Simulation summary

Task: estimate the PET-OMat-S (machine-learned potential) result for In4Ga2Sb5As [P3m1] (remark: without LO-TO splitting).
Answer: highest phonon wavenumber at q = 0 (without LO–TO splitting) 226 cm^-1

Task: estimate the GGA-PBEsol result for Ag₃I₄Li [No. 121] (biaxial ε_∥ = +2%, (001) plane) (remark: without LO-TO splitting).
Answer: highest phonon wavenumber at q = 0 (without LO–TO splitting) 272 cm^-1

Task: estimate the GGA-PBEsol result for α-AgGaO2 [R-3m] (-1% uniaxial strain along [11-20]) (remark: without LO-TO splitting).
Answer: highest phonon wavenumber at q = 0 (without LO–TO splitting) 655 cm^-1
As measured, unstrained AgGaO2 (3-layer polytype, R-3m) has a highest zone-centre phonon of 674 cm⁻¹ (powder, Raman).

Q: What does GGA-PBEsol give for CsI₃V [No. 194] (remark: not the ground state; without LO-TO splitting)?
A: The highest phonon wavenumber at q = 0 (without LO–TO splitting) is 243 cm^-1.